Computed values

According to r²SCAN, CuCo2O4 (space group I41/amd, #141) has a bulk modulus B0 of 218 GPa.

At the PBEsol level, HfNiPtBe3 (space group P213) shows a bulk modulus B0 of 192 GPa.

At the r²SCAN level, Mg2TaN3 (space group Cmc21, #36) shows a bulk modulus B0 of 130 GPa.

At the r²SCAN level, FeCoNi2 (space group Pmmn, #59) shows a bulk modulus B0 of 212 GPa.

At the r²SCAN level, SrCd2Sb2 (space group Pnma, #62) shows a bulk modulus B0 of 39 GPa.

According to r²SCAN, MgSiAs2 (space group P-42c, #112) has a bulk modulus B0 of 65 GPa.

At the r²SCAN level, Gd3Si2B2 (space group Immm, #71) shows a bulk modulus B0 of 103 GPa.

According to r2SCAN+rVV10, IrPt3Ag4As (space group Amm2) has a bulk modulus B0 of 175 GPa.

According to r²SCAN, sternbergite (AgFe2S3) (space group Cmce, #64) has a bulk modulus B0 of 39 GPa.

According to r²SCAN, TaRu (space group P4/mmm) has a bulk modulus B0 of 270 GPa.

According to r2SCAN+rVV10, CuI (space group C2/m, #12) has a bulk modulus B0 of 18 GPa. In the lab, CuI (F-43m) shows a bulk modulus of 36.6 GPa (powder, high-pressure neutron diffraction).

According to r²SCAN, Lu2CdO4 (space group Fd-3m) has a bulk modulus B0 of 138 GPa.

According to r²SCAN, KNa4Ca4V4O16F (space group I-4, #82) has a bulk modulus B0 of 62 GPa.

According to r2SCAN+rVV10, Au3Sn2 (space group R-3m, #166) has a bulk modulus B0 of 88 GPa.

According to r2SCAN+rVV10, Y2Sn3Te6 (space group C2/m, #12) has a bulk modulus B0 of 42 GPa.

At the r²SCAN level, ScCr2Nb3O12 (space group P2/c, #13) shows a bulk modulus B0 of 199 GPa.